We ran DFT (r2SCAN) on Zn2Ca4N (I41/amd, #141) and found that its V/N is 23.6 Å^3/atom. We ran DFT (r2SCAN) on Nb3CoS6 (P6322, #182) and found that its crystallographic density Dx is 5.04 g/cc, its energy relative to the most stable decomposition products is -14 meV atom⁻¹, its cohesive energy of the solid is 5.38 eV per atom and its total DOS at the Fermi energy is 0.37 per eV per atom. Experimentally, Nb3CoS6 (P6322) has a density of 5.14 g/cm³ (X-ray). We ran hybrid DFT (HSE06) on CaMnO3 (Pnma) (temperature: 300) (remark: without scattering by spins) and found that its largest principal value of the lattice thermal conductivity tensor at 300 K (HSE06, phonon BTE) is 9.13 W/m-K, its directionally averaged lattice thermal conductivity κL of the isotopically pure crystal at 300 K from the HSE06 phonon BTE is 8.91 W/m-K, its BTE-calculated a-axis lattice thermal conductivity κL at T = 300 K at the HSE06 level is 8.93 W/m-K, its bb component of the lattice thermal conductivity tensor at 300 K (BTE with HSE06 force constants) is 9.13 W/m-K and its HSE06 lattice thermal conductivity κ_lat in the c direction at 300 K from the phonon Boltzmann equation is 8.48 W/m-K. In the lab, it shows a thermal conductivity of 3.5 W/(m K) (polycrystal, 295 K) and a thermal conductivity of 4.15 W/(m K) (295 K). We ran r2SCAN+rVV10 on a (0001)-oriented surface of AlCuP2S6 (R3, #146) and found that its γ_surf is 0.16 J m-2. When BeO (P42/mnm) is calculated with Boltzmann equation in r2SCAN, the relative coherence contribution to the lattice thermal conductivity at 300 K (BTE, r2SCAN) is 0.16 %, the lattice thermal conductivity anisotropy ratio κ_max/κ_min at 300 K (BTE, r2SCAN) is 1.84, the κ_lat along the lowest-conductivity axis (T = 300 K, BTE, r²SCAN) is 160.80 W/m-K, the average phonon linewidth-to-frequency ratio at 300 K from the Boltzmann transport equation with r2SCAN is 0.28 % and the r2SCAN direction-averaged lattice thermal conductivity κL at 300 K is 206.1 W/m-K. Measurements on BeO (P63mc) find a thermal conductivity of 250 W/(m K) (substrate). We ran DFT (r2SCAN) on a (110)-oriented surface of antiperovskite InSc3N (Pm-3m, #221) and found that its E_vac − EF is 2.79 eV. We ran Boltzmann equation in r2SCAN on MgCdSn2P4 (I-4) and found that its relative coherence contribution to the lattice thermal conductivity at 300 K (BTE, r2SCAN) is 0.32 %, its lattice thermal conductivity anisotropy ratio κ_max/κ_min at 300 K (BTE, r2SCAN) is 1.02, its κ_lat along the lowest-conductivity axis (T = 300 K, BTE, r²SCAN) is 15.22 W/m-K, its average phonon linewidth-to-frequency ratio at 300 K from the Boltzmann transport equation with r2SCAN is 0.59 %, its average lattice thermal conductivity at 300 K from the Boltzmann transport equation with r2SCAN is 15.33 W/m-K and its r2SCAN orientationally averaged lattice thermal conductivity κ_lat for 20 nm grains at 300 K is 2.1 W/m-K. We ran DFT (r2SCAN) on CuPN2 (I-42d, #122) and found that its net magnetic moment μ is 0.00 Bohr magnetons per atom. We ran evGW0 on SnMg2GeP4 (I-4, #82) and found that its computed band gap is 2.53 eV. When a (010)-oriented surface of InHg2AgSe4 (Cm, #8) is calculated with r2SCAN+rVV10, the γ_surf is 0.34 J m-2. When Ga2Co3Ta (P-3m1, #164) is calculated with DFT (PBEsol), the modulus of rigidity is 89 GPa and the Young's modulus of elasticity is 235 GPa. When Sn2Zn2Sb3P (C2, #5) (temperature: 600, carriers: electrons, doping: 19) is calculated with strained cells' stresses (r2SCAN+rVV10), the longitudinal modulus used as AMSET input is 96 GPa. We ran Meep, on r2SCAN on Al5CuPdBa (P4mm, #99) and found that its dense-line contrast of the mask is 93.7 % and its best focus (BF) difference between two pitches on the photomask is 14.9 nm. When L11 CuNi is calculated with OFR2, the crystallographic density Dx is 9.47 g/cc and the total DOS at the Fermi energy is 0.70 per eV per atom. When wurtzite GaP is calculated with G₀W₀@r2SCAN (with r2SCAN's spin-orbit coupling added), the computed spin-orbit-corrected G0W0 minimum direct gap is 2.31 eV and the computed Eg,dir − Eg (G0W0+SOC) is 0.00 eV. When HgAg2GeSeS3 (Pmn21, #31) is calculated with DFT (r2SCAN), the crystallographic density Dx is 5.78 g/cc, the energy relative to the most stable decomposition products is 10 meV atom⁻¹ and the cohesive energy of the solid is 2.95 eV per atom.